{"formula": "FeAsO4 (ferric arsenate)", "sg": "I41md, tetragonal", "xc": "r²SCANh", "E_f [eV/atom]": -1.47, "experiment": "FeAsO4 (P21/c): formation enthalpy -899 kJ/mol, or -1.553 eV/atom (298.15 K, calorimetry)"}
{"formula": "YCuTe2", "sg": "P2/m, monoclinic", "xc": "DFT-r2SCAN", "E_f [eV/atom]": -1.06}